A neutral O interstitial (O<sub>i</sub>) in β-N<sub>3</sub>Na (32-site supercell) was studied in BEEF-vdW, where its net spin magnetic moment per cell equals 2 Bohr magnetons and its maximum atom-resolved spin moment equals 0.766 Bohr magnetons. Within DFT (r2SCAN), substitutional Bi on the Te site (Bi<sub>Te</sub>) (site 1 of 3) in Mo<sub>4</sub>S<sub>5</sub>Te<sub>3</sub> (#6) (1/6 substitution) (remark: doubtful: the moment doesn't fit the electron count, so bands are partly filled on this k-mesh) is found to have a net spin magnetic moment per cell of 0.875 Bohr magnetons and a maximum atom-resolved spin moment of 0.240 Bohr magnetons. Neutral antisite Na on the Sn sublattice (Na<sub>Sn</sub>) (6-fold site) in Cl<sub>6</sub>KNaSn<sub>2</sub> (#146) (30-site supercell) was studied in DFT (LDA), where its net spin magnetic moment per cell equals 1 Bohr magnetons and its maximum atom-resolved spin moment equals 0.358 Bohr magnetons. When CoGeMn (P63/mmc) is measured, the ordered moment is 2.4 μB (hexagonal Ni2In-type, for Mn, NMR). CoGeMn (#194) was studied in hybrid DFT (HSE06), where its net spin magnetic moment per cell equals 53.34 Bohr magnetons and its maximum atom-resolved spin moment equals 3.762 Bohr magnetons. Within TM, substitutional O on the F site (O<sub>F</sub>) (4-fold site) in F<sub>6</sub>KMnRb<sub>2</sub> (#87) (1/18 substitution) is found to have a net spin magnetic moment per cell of 11 Bohr magnetons and a maximum atom-resolved spin moment of 3.643 Bohr magnetons. W substituting for Cu in chalcostibite CuSbS2 (Pnma) (1 in 8) was studied in r2SCAN+rVV10, where its net spin magnetic moment per cell equals 1 Bohr magnetons and its maximum atom-resolved spin moment equals 0.475 Bohr magnetons. Within DFT (r2SCAN), substitutional Sn on the Bi site (Sn<sub>Bi</sub>) in Bi<sub>2</sub>ClGdO<sub>4</sub> (#123) (12.5% Sn doping, -3% biaxial strain in the (001) plane) is found to have a net spin magnetic moment per cell of 27 Bohr magnetons and a maximum atom-resolved spin moment of 6.870 Bohr magnetons. Substitutional Ti on the U site (Ti<sub>U</sub>) in CaF<sub>8</sub>LiU (#82) (1/4 substitution) was studied in TM, where its net spin magnetic moment per cell equals 2 Bohr magnetons and its maximum atom-resolved spin moment equals 0.788 Bohr magnetons. Within WC, a neutral Ba self-interstitial (Ba<sub>i</sub>) in Ba<sub>3</sub>O<sub>5</sub>V (#140) (36-site supercell) is found to have a net spin magnetic moment per cell of 6 Bohr magnetons and a maximum atom-resolved spin moment of 1.482 Bohr magnetons. Substitutional Pt on the Cu site (Pt<sub>Cu</sub>) in CsCu<sub>3</sub>O<sub>2</sub> (#164) (5.56% Pt substitution) was studied in r2SCAN+rVV10 (remark: doubtful: the moment doesn't fit the electron count, so bands are partly filled on this k-mesh), where its net spin magnetic moment per cell equals 0.838 Bohr magnetons and its maximum atom-resolved spin moment equals 0.219 Bohr magnetons. Within rVV10, substitutional As on the S site (As<sub>S</sub>) (site 4 of 6) in HfS<sub>3</sub>SeSn (#156) (1/18 substitution) is found to have a net spin magnetic moment per cell of 0.936 Bohr magnetons and a maximum atom-resolved spin moment of 0.243 Bohr magnetons. Co2S25 (P1) (far pair) was studied in r2SCAN+rVV10, where its net spin magnetic moment per cell equals 2 Bohr magnetons and its maximum atom-resolved spin moment equals 1.680 Bohr magnetons. Within DFT (r2SCAN), a neutral missing P atom (v<sub>P</sub>) in BaBrPSr (#160) (28-site supercell) (remark: doubtful) is found to have a net spin magnetic moment per cell of 0.059 Bohr magnetons and a maximum atom-resolved spin moment of 0.001 Bohr magnetons. Substitutional Pd on the Ga site (Pd<sub>Ga</sub>) in 3R-AgGaO<sub>2</sub> (1/7 substitution) was studied in DFT (PBEsol), where its net spin magnetic moment per cell equals 0.925 Bohr magnetons and its maximum atom-resolved spin moment equals 0.460 Bohr magnetons. Substitutional Ta on the vanadium site (Ta<sub>V</sub>) in CdI2-type Te<sub>2</sub>V (1/9 substitution) was studied in rVV10 (remark: doubtful), where its net spin magnetic moment per cell equals 10.23 Bohr magnetons. A neutral La self-interstitial (La<sub>i</sub>) in IrLa<sub>6</sub>O<sub>12</sub> (#148) (38-site supercell) was studied in DFT (LDA), where its net spin magnetic moment per cell equals 3 Bohr magnetons and its maximum atom-resolved spin moment equals 0.947 Bohr magnetons. N substituting for O in BaH4O2Br2 (C2/c) (1 in 16) was studied in EV93, where its net spin magnetic moment per cell equals 1.005 Bohr magnetons. Within hybrid DFT (HSE06), substitutional Ga on the Cd site (Ga<sub>Cd</sub>) (next to 4 S) in Cd<sub>3</sub>Mg<sub>2</sub>S<sub>4</sub>Te (#119) (1/15 substitution) (remark: doubtful) is found to have a net spin magnetic moment per cell of 0.250 Bohr magnetons and a maximum atom-resolved spin moment of 0.051 Bohr magnetons. A neutral Na vacancy (site 1 of 2) in Na2NiVF7 (Imma) (44-atom cell) was studied in DFT (r2SCAN) (remark: not the ground state), where its net spin magnetic moment per cell equals 15 Bohr magnetons and its maximum atom-resolved spin moment equals 1.750 Bohr magnetons. Substitutional Be on the Ga site (Be<sub>Ga</sub>) in hexagonal GaO<sub>3</sub>Y (#185) (1/6 substitution) was studied in DFT (r2SCAN), where its net spin magnetic moment per cell equals 1 Bohr magnetons and its maximum atom-resolved spin moment equals 0.600 Bohr magnetons. Na substituting for Y in A-type Y2O3 (P-3m1) (1 in 18) was studied in DFT (PBEsol) (remark: doubtful), where its net spin magnetic moment per cell equals 1.789 Bohr magnetons and its maximum atom-resolved spin moment equals 0.121 Bohr magnetons. Within r2SCAN+D3(BJ), neutral antisite Te on the Sb sublattice (Te<sub>Sb</sub>) in ISbTe (#12) (36-site supercell) is found to have a net spin magnetic moment per cell of 1 Bohr magnetons and a maximum atom-resolved spin moment of 0.318 Bohr magnetons. Within DFT (PBEsol), substitutional N on the O site (N<sub>O</sub>) (site 3 of 3) in O<sub>5</sub>Y<sub>2</sub>Zr (#15) (1/20 substitution) is found to have a net spin magnetic moment per cell of 1 Bohr magnetons and a maximum atom-resolved spin moment of 0.646 Bohr magnetons. Substitutional Ni on the Ga site (Ni<sub>Ga</sub>) in hexagonal GaP (1/18 substitution) was studied in DFT (r2SCAN) (remark: doubtful: the moment doesn't fit the electron count, so bands are partly filled on this k-mesh), where its net spin magnetic moment per cell equals 2.249 Bohr magnetons and its maximum atom-resolved spin moment equals 1.099 Bohr magnetons.